Simulation summary

YBrCl6 in C2/c by r2SCAN+rVV10 => formation energy per atom -1.4 eV/atom
TbAgPo2 in P212121 by DFT-r2SCAN => ρ 8.84 g/cc, ΔE vs. competing phases 39 meV/atom
BaHgSnS₄ in Ama2, No. 40 by DD-RSH-CAM with spin-orbit coupling => calculated bandgap 3.5 eV; vs observed: band gap 2.77 eV (powder)
LiAlF₄ (lithium aluminum tetrafluoride) in Cmc2₁, No. 36 by DFT-r2SCAN => formation energy per atom -3.6 eV/atom
Nb₅Ga₁₃ in Cmmm, No. 65 by PBEsol, Reuss's bound at 300 K => B_R (300 K, PBEsol) 131.9 GPa
SrCd2P2 in P-3m1 by DFT-HSE06 => calculated bandgap 1.5 eV; vs observed: band gap 1.29 eV (a direct gap, at 298 K, by photoluminescence, on a powder)
Tl₄SnS₃ in P4/ncc, No. 130 by r2SCAN+rVV10 => calculated bandgap 0.6 eV
Li₄Cl in I4₁/amd, No. 141 by time-dependent LDA => main EELS peak energy (TDDFT) 12.0 eV
alpha-aluminium trifluoride by r2SCAN+rVV10 => volume per atom 10 Å³ per atom; vs observed: volume 10.90 Å³/atom (diffraction)
TlInTe in P3̄m1, No. 164 by r2SCAN+rVV10 => total magnetic moment per atom 0.0 Bohr magnetons per atom
BaAg₄Te₃ in P4/mmm, No. 123 by r2SCAN+rVV10 => frequency of the lowest-lying optical mode 20 1/cm, maximum zone-center phonon frequency with LO-TO splitting 145 1/cm, vibrational frequency of barium moving in phase with its own copies 66 1/cm
Nb₂WO₇F in Cmmm, No. 65 by r2SCAN+rVV10 => formation energy per atom -2.8 eV/atom
In₂S₃ (diindium trisulfide) in R3m, No. 160 by rev-vdW-DF2 => total magnetic moment per atom 0.0 Bohr magnetons per atom
K₂In₂SiS₄ in P2₁2₁2, No. 18 by DFT-r2SCAN => formation energy per atom -1.0 eV/atom
CsCl-type TlI in Pm-3m by G0W0 from r2SCAN (with r2SCAN's spin-orbit coupling added) => calculated direct QP gap (G₀W₀+SOC) 2.82 eV, calculated direct QP gap minus fundamental QP gap (G_0W_0, SOC included) 0.85 eV
NaAgS in P4/nmm, No. 129, gap: G0W0, wavelength: 589, thickness: 500 by r2SCAN with independent particles and G0W0's gap, where absorption reaches 1 per μm => absorption onset (α = 1 μm⁻¹) 1.54 eV
PbLaAgCl₆ in P3, No. 143 by DFT-r2SCAN => high-frequency dielectric constant ε_∞ 4.38
Tl2MoO4 in Fddd by DFT-HSE06 => calculated bandgap 3.7 eV
Li₂NiSn₂ in I4₁/amd, No. 141 by DFT-r2SCAN => color coordinate difference a* − b* 1
KBrCl₂ in Pbca, No. 61 by r2SCAN+rVV10 => total magnetic moment per atom 0.0 Bohr magnetons per atom
Cs₂NiH₆ in P3̄m1, No. 164 by DFT-HSE06 => calculated lowest direct bandgap 4.06 eV
ZrNiIr₂ in P4/mmm, No. 123 by DFT-r2SCAN => volume per atom 15 Å³ per atom
Zr₂OsN₂ in I4/mmm, No. 139 by DFT-r2SCAN => total magnetic moment per atom 0.0 Bohr magnetons per atom
Ba₃PCl₃ in Pm3̄m, No. 221 by DFT-r2SCAN => r2SCAN-calculated ε_inf 4.14